DFT results

| formula | space group | method | result | experimental value |
|---|---|---|---|---|
| In2HfI2Br4 | C2/m | hybrid DFT (HSE06) | theoretical Eg^dir 3.14 eV; theoretical band-gap energy (incl. SOC) 2.82 eV; theoretical smallest same-k valence-to-conduction gap with SOC 3.07 eV | - |
| CdBaP | C2/m, #12 | hybrid DFT (HSE06) | theoretical Eg^dir 1.12 eV; theoretical band-gap energy (incl. SOC) 0.87 eV | - |
| C14H14O2S2 | C2/c, #15 | hybrid DFT (HSE06) | theoretical Eg^dir 4.00 eV; theoretical band-gap energy (incl. SOC) 3.95 eV | - |
| VCaF4 | C2/c, #15 | hybrid DFT (HSE06) | theoretical Eg^dir 3.60 eV | - |
| cubic perovskite SrSiO3 | - | DFT (r2SCAN) | theoretical Eg^dir 4.48 eV | - |
| Li2SeO3 | P-1, #2 | hybrid DFT (HSE06) | theoretical Eg^dir 6.02 eV; theoretical band-gap energy (incl. SOC) 5.65 eV | - |
| BeCdO2 | I-42d, #122 | hybrid DFT (HSE06) | theoretical Eg^dir 3.00 eV; theoretical band-gap energy (incl. SOC) 2.91 eV | - |
| KMnAsCl6 | P312 | r2SCAN+U+rVV10 | theoretical Eg^dir 3.69 eV | - |
| PtRb2BrCl3 | Amm2, #38 | hybrid DFT (HSE06) | theoretical Eg^dir 3.24 eV; theoretical band-gap energy (incl. SOC) 3.03 eV; theoretical smallest same-k valence-to-conduction gap with SOC 3.03 eV | - |
| RhScCa3O6 | R-3c, #167 | hybrid DFT (HSE06) | theoretical Eg^dir 4.28 eV; theoretical band-gap energy (incl. SOC) 4.25 eV | - |
| HfRa2Se2S2 | I4/mmm, #139 | hybrid DFT (HSE06) | theoretical Eg^dir 1.49 eV; theoretical band-gap energy (incl. SOC) 1.34 eV; theoretical smallest same-k valence-to-conduction gap with SOC 1.34 eV | - |
| SrCuTaS4 | P21/m | hybrid DFT (HSE06) | theoretical Eg^dir 2.99 eV; theoretical band-gap energy (incl. SOC) 2.92 eV; theoretical smallest same-k valence-to-conduction gap with SOC 2.98 eV | - |
| MoC3OS2Cl7 | Pc, #7 | hybrid DFT (HSE06) | theoretical Eg^dir 2.46 eV | - |
| MnCaTlCl6 | P-3, #147 | hybrid DFT (HSE06) | theoretical Eg^dir 1.70 eV; theoretical band-gap energy (incl. SOC) 1.59 eV | - |
| C10H11ClO2 | P-1, #2 | hybrid DFT (HSE06) | theoretical Eg^dir 4.06 eV; theoretical band-gap energy (incl. SOC) 4.05 eV | - |
| Cs3Ge2Br5Cl2 | I4/mmm, #139 | hybrid DFT (HSE06) | theoretical Eg^dir 1.41 eV; theoretical band-gap energy (incl. SOC) 1.34 eV | - |
| Sn2Na | C2/m, #12 | hybrid DFT (HSE06) | theoretical Eg^dir 0.45 eV; theoretical band-gap energy (incl. SOC) 0.15 eV; theoretical smallest same-k valence-to-conduction gap with SOC 0.42 eV | - |
| K2SiTe3O12 | R-3m | hybrid DFT (HSE06) | theoretical Eg^dir 3.01 eV; theoretical band-gap energy (incl. SOC) 2.88 eV; theoretical smallest same-k valence-to-conduction gap with SOC 3.02 eV | - |
| ZrF4 | Ccce, #68 | hybrid DFT (HSE06) | theoretical Eg^dir 7.87 eV; theoretical band-gap energy (incl. SOC) 7.84 eV | - |
| Np2AgTl3S6 | C2/m, #12 | hybrid DFT (HSE06) | theoretical Eg^dir 1.82 eV | - |
| Ce2TlLiS4 | Cmcm, #63 | hybrid DFT (HSE06) | theoretical Eg^dir 2.66 eV | - |
| CrVP4O14 | P1, #1 | r2SCAN+U | theoretical Eg^dir 0.65 eV | - |
| FeCuLa2O6 | R-3, #148 | hybrid DFT (HSE06) | theoretical Eg^dir 1.85 eV | - |
| CsHgNO3Cl2 | P63/mmc, #194 | DFT (r2SCAN) | theoretical Eg^dir 3.46 eV; theoretical band-gap energy (incl. SOC) 3.46 eV | band gap 3.1 eV |
| FeMnI4 | P-42c, #112 | r2SCAN+U+rVV10 | theoretical Eg^dir 2.29 eV; theoretical band-gap energy (incl. SOC) 2.13 eV | - |
| V2PaTl3Se6 | C2/m, #12 | hybrid DFT (HSE06) | theoretical Eg^dir 1.44 eV; theoretical band-gap energy (incl. SOC) 1.28 eV | - |
| ScAuBaS3 | P21/m, #11 | hybrid DFT (HSE06) | theoretical Eg^dir 0.82 eV; theoretical band-gap energy (incl. SOC) 0.77 eV; theoretical smallest same-k valence-to-conduction gap with SOC 0.77 eV | - |
| ZnAl2Se4 | I-4 | GW (G0W0 from r2SCAN) | theoretical Eg^dir 3.92 eV; quasiparticle weight at the valence band maximum 0.79; Z_CBM 0.81; theoretical band-gap energy (incl. SOC) 3.80 eV; theoretical smallest same-k valence-to-conduction gap with SOC 3.80 eV | band gap 3.5 eV (single crystal, 298 K), band gap 3.52 eV (13 K, optical energy gap) |
| MnGdRbS3 | Cmcm, #63 | r2SCAN+rVV10 | theoretical Eg^dir 2.03 eV | - |
| SnLa2F8 | C2/m, #12 | hybrid DFT (HSE06) | theoretical Eg^dir 5.81 eV; theoretical band-gap energy (incl. SOC) 5.55 eV; theoretical smallest same-k valence-to-conduction gap with SOC 5.73 eV | - |
| C11H10Br2O2 | P-1, #2 | hybrid DFT (HSE06) | theoretical Eg^dir 4.93 eV; theoretical band-gap energy (incl. SOC) 4.93 eV | - |
| CsB7O12H2 | C2/c, #15 | hybrid DFT (HSE06) | theoretical Eg^dir 7.71 eV; theoretical band-gap energy (incl. SOC) 7.69 eV | - |